Ga2 In1 N3 (P3m1) by DFT-PBEsol => volume 12.7 Å³ per atom
rhombohedral perovskite BiAlO3 by PET-OMAD-S (machine-learned potential) => volume 11.0 Å³ per atom
Al4N2AsSb (Pmm2) by BEEF-vdW => volume 16.9 Å³ per atom
GaAlNAs (P2221), -1% biaxial strain in the (010) plane by DFT (r2SCAN) => volume 15.9 Å³ per atom
Au (Fm-3m) by DFT-PBEsol => volume 17.0 Å³ per atom [lab value: volume 16.96 Å³/atom (diffraction)]
SrRhAl6 (P4/mmm) by r2SCAN+SOC => volume 19.7 Å³ per atom
Au3Cu (Pm-3m) by DFT-PBEsol => volume 15.7 Å³ per atom [lab value: volume 17.07 Å³/atom (diffraction)]
Au1 Br2 Cs3 (Immm) by r2SCAN+SOC => volume 48.6 Å³ per atom
Pt2 S2 Te4 Zr1 (P3m1), at 1 GPa by optB88-vdW => volume 24.5 Å³ per atom
BaYAgTe3 (Cmcm) by r2SCAN+SOC => volume 32.8 Å³ per atom [lab value: volume 31.42 Å³/atom (diffraction)]
In2 Pt3 S2 (R-3m) by r2SCAN+D3(BJ) => volume 18.9 Å³ per atom
Ca5 Pd1 (P-62m) by DFT (LDA) => volume 29.9 Å³ per atom
Au2 Mn1 (I4/mmm) by hybrid DFT (HSE06) => volume 17.1 Å³ per atom
Cu3 P1 Se4 (P-43m), -1% biaxial strain in the (001) plane by DFT (r2SCAN) => volume 20.4 Å³ per atom [lab value: unstrained Cu3 P1 Se4 (Pmn21): volume 20.45 Å³/atom (diffraction)]
Bi1 In1 O4 (Cmmm) by DFT (LDA) => volume 13.1 Å³ per atom
Cd1 Se3 Te1 Zn3 (Pmm2), +2.4% uniaxial strain along [010] by DFT (r2SCAN) => volume 25.8 Å³ per atom
Ag4 Ge1 Si1 Te6 (Cm) by N12 => volume 30.4 Å³ per atom
CuAl2-type AgIn2, -3% biaxial strain in the (001) plane by DFT-PBEsol => volume 21.2 Å³ per atom [lab value: unstrained AgIn2 (I4/mcm): volume 22.17 Å³/atom (diffraction)]
Y2InS (R-3m) by DFT (r2SCAN) => volume 25.0 Å³ per atom
In3Al3As2N3Sb (Cm) by DFT (r2SCAN) => volume 19.2 Å³ per atom
C3 Si5 (Amm2), at 16 GPa by MACE-MPA-0 (machine-learned potential) => volume 11.1 Å³ per atom
AlSnTe3 (P-31m) by r2SCAN+rVV10+SOC => volume 32.3 Å³ per atom
ordered Mg0.75Zn0.25Se (Amm2), +1% biaxial strain in the (010) plane by optPBE-vdW => volume 27.6 Å³ per atom
As2 Ba3 Br3 P1 Sr3 (Cm) by PBEsol+D3(BJ) => volume 32.3 Å³ per atom